Q: What does r²SCAN give for BiLuO₃ (P3m1)?
A: The electron effective mass m* is 0.41 m₀.

Q: What does PBEsol give for Ti4Si3Ge (Pmmm) (-2% biaxial strain in the (010) plane)?
A: The a-axis length is 3.556 Å, the b lattice parameter is 4.334 Å, the lattice constant c is 14.87 Å, the D_calc is 5.048 g/cm3, the average distance from each atom to its closest neighbor is 2.566 Å and the minimum first-shell distance around Si is 2.548 Å.

Q: What does PBE give for In₄Sn (C2/m) ((001) in-plane biaxial strain of +1.5%)?
A: The DOS within ~0.2 eV of E_F is 0.478 states/eV per atom and the direction-averaged in-plane stress σ_ip (positive for tension) is 1.025 GPa.

Q: What does PBE give for BiSbNb₂Cl₁₆ (C2)?
A: The calculated direct band gap is 1.581 eV.

Task: estimate the PET-MAD-S 1.6 (machine-learned potential) result for TlAlH4 (I4/mcm).
Answer: lowest optical phonon frequency at Γ (imaginary shown as negative) -357.6 cm⁻¹

Q: What does LDA give for NiFe (P4/nmm) (started as Cmme)?
A: The DOS within ~0.2 eV of E_F is 0.960 states/eV per atom, the mean magnitude of the group velocity on the Fermi surface is 2.977 10⁵ m/s, the spin polarization around the Fermi energy is -28.72 % and the maximum site-projected spin moment is 2.415 μ_B.
As measured, Fe0.5Ni0.5 (alloy, Fm-3m) has an ordered moment of 2.54 μB (single crystal, for Fe, 300 K, disordered, neutron scattering).

Q: What does PBEsol give for La₂Ni₂Ga₃Al (Amm2) (+3% biaxial strain parallel to (010), zero out-of-plane strain)?
A: The DOS within ~0.2 eV of E_F is 0.737 states/eV per atom, the strain energy E_s is 21.69 meV/atom and the direction-averaged in-plane stress σ_ip (positive for tension) is 5.769 GPa.

Q: What does SevenNet-l3i5 (machine-learned potential) give for orthorhombic La₂Ti₂O₇ (Cmc2₁)?
A: The mean atomic volume is 13.0 Å^3/atom.
When La2Ti2O7 (P21) is measured, the volume is 12.65 Å³/atom (diffraction).

Q: What does GLLB-SC give for MgZnSSe (P3m1) (under 1.5 GPa)?
A: The calculated bandgap energy is 3.50 eV.

Q: What does PBE+D3(BJ) give for CdCl₂ (R3̄m) ((0001) in-plane biaxial strain of +2%)?
A: The strain perpendicular to the (0001) plane is -1.998 %.

Task: estimate the SCAN result for an atomically thin sheet of WTe₂ (uniaxial Δa/a_0 = -3%, with a the shortest lattice vector).
Answer: electron affinity (EA) 3.46 eV

Task: estimate the r²SCAN result for ZrTiO4 (P-4m2) (at 10 GPa).
Answer: volume strain ε_V -4.810 %